Calculated properties

Nd₂O₂S (neodymium oxysulfide) (P3̄m1), (011̄1) surface plane | r2SCAN (remark: 4f levels left out) | ionization potential 5.22 eV
(0001)-oriented LiNdTeS surface (R3̄m) | r2SCAN (remark: 4f levels left out) | ionization potential 4.51 eV
(110)-oriented zinc-blende indium arsenide surface (F4̄3m) | PBE | ionization potential 4.84 eV [experiment: ionisation energy 5.42 eV ((110) face)]
(101̄4)-oriented NaNdS₂ surface (R3̄m) | r2SCAN (remark: 4f levels left out) | ionization potential 5.23 eV
(110)-oriented chalcopyrite copper indium telluride surface | r2SCAN | ionization potential 4.82 eV
(0001)-oriented beta-zirconium nitride chloride surface | r2SCAN+rVV10 | ionization potential 6.87 eV
metacinnabar (mercury sulfide), (100) surface plane | PBE | ionization potential 5.58 eV [experiment: HgS (phase not stated): ionisation energy 5.9 eV (photoelectric threshold)]
beta-Li2TiO3 (C2/c), (13-3) surface | r2SCAN | ionization potential 6.21 eV
(0001)-oriented LiNdS₂ surface (R3̄m) | r2SCAN (remark: 4f levels left out) | ionization potential 5.17 eV